crystal	space group	system	experiment	theory	remark	result
Cs3 Cu1 P1 Rb2 Sb1	R3m	-	-	hybrid DFT (HSE06)	-	ρ 4.145 g/cc; mean NN distance 3.163 Å; a-axis lattice constant 6.230 Å; lattice parameter c 28.10 Å; mean first-shell distance at the P site 2.208 Å
As	R-3m	-	As (Cmce): volume 22.43 Å³/atom (diffraction)	r2SCAN+D3(BJ)	-	volume per atom 23.6 Å³/atom
niobium diselenide (NbSe2)	P63/mmc	-	-	r2SCAN+D3(BJ)	-	average DOS within approximately ±0.4 eV of the Fermi level 0.600 states/eV per atom
MgCdZnTe3	P63mc	-	-	hybrid DFT (HSE06)	-	a-axis lattice constant 4.508 Å; lattice parameter c 22.26 Å; ρ 4.958 g/cc; mean NN distance 2.736 Å
CaTlInPbI6	R3	-	-	hybrid DFT (HSE06)	-	calculated bandgap 3.23 eV
C2 Cd1 In1 Zr4	P-6m2	-	-	DFT (PBEsol)	-	volume per atom 17.9 Å³/atom
orthorhombic silicon diselenide	-	biaxially strained by -3% in the (001) plane	-	DFT (LDA)	-	lowest q = 0 optical phonon frequency ν_opt (minus sign if imaginary) 61.99 1/cm
C13H10N4Te5	C2	+1.5% biaxial strain in the (010) plane, other dimensions held	-	r2SCAN+D3(BJ)	-	calculated smallest valence-to-conduction band gap at the same k-point 1.495 eV
Al2 Ca3 S5 Se1	R3	-	-	DFT (LDA)	doubtful: it includes the strain energy of another functional's geometry	E_form -1.66 eV per atom
cubic CsPbCl3	Pm-3m	-3% biaxial strain in the (001) plane	-	GW (G₀W₀@LDA)	-	calculated bandgap 2.60 eV
ordered Na0.5Li0.5PbCl3	R3	-	-	WC	-	calculated smallest valence-to-conduction band gap at the same k-point 3.973 eV
Br6 K1 Pb2 Tl1	R3	-	-	PET-OMAD-S (machine-learned potential)	-	Hill-averaged shear modulus GH 5.17 GPa; Young's modulus E in the Hill approximation 14.24 GPa; second-order elastic constant C11 30.03 GPa; second-order elastic constant C12 18.81 GPa; second-order elastic constant C13 17.04 GPa; second-order elastic constant C33 18.23 GPa
Al1 W3	P4/mmm	-	-	RPA@r2SCAN	-	E_form 0.15 eV per atom
C1 Hf1 Nb1 Zn1	P2/m	-	-	DFT (r2SCAN)	-	average of the 12 shortest interatomic distances from the Zn site 3.033 Å
Ba3 Fe2 Nb1 S9	P-3m1	under an applied pressure of 1 GPa	-	DFT (PBEsol)	-	volume per atom 20.4 Å³/atom
C6 Nb2 Si3 W1	P3m1	+2% [1-100] uniaxial strain	-	DFT (PBEsol)	-	volume per atom 12.0 Å³/atom
Li4Ba2SrCaP4	C2/m	-	-	hybrid DFT (HSE06)	-	a-axis lattice constant 17.94 Å; unit-cell parameter b 4.412 Å; lattice parameter c 7.651 Å; ρ 3.357 g/cc; mean NN distance 2.752 Å; interaxial angle β in the conventional cell 115.2 deg
LiHg2GaSe4	I-4	-	-	WC	without LO-TO splitting	highest optical phonon frequency at Γ 381 1/cm
lead indium niobate (Pb2InNbO6)	Fm-3m	-	-	hybrid DFT (HSE06)	-	calculated smallest valence-to-conduction band gap at the same k-point 3.722 eV; mh* (harmonic average over directions) 0.519 m₀
Ga1 Pd1 V6	Pm-3	at the lattice parameters of Cr6PdGa	-	LAK	doubtful: a missing or small moment may come from starting with too little spin, or none	average DOS within approximately ±0.2 eV of the Fermi level 1.352 states/eV per atom
Hg1 Ta8	I4/mmm	+2.4% [110] uniaxial strain	-	rMS-RPBEl	-	calculated bandgap 0.00 eV
Ag1 Co3 Ru1	R3m	-	-	MS1	doubtful: it includes the strain energy of another functional's geometry	E_form 0.20 eV per atom
Li1 Lu1 Ni1 Pb1	F-43m	-	-	DFT (r2SCAN)	-	volume per atom 17.2 Å³/atom
Mo1 Nb3 Ru2	P4/mmm	-	-	MS0	-	reflectance at 589 nm 63.29 %; 589 nm refractive index 4.397; extinction coefficient k at 589 nm 4.333; 193 nm refractive index 0.980; extinction coefficient k at 193 nm 3.158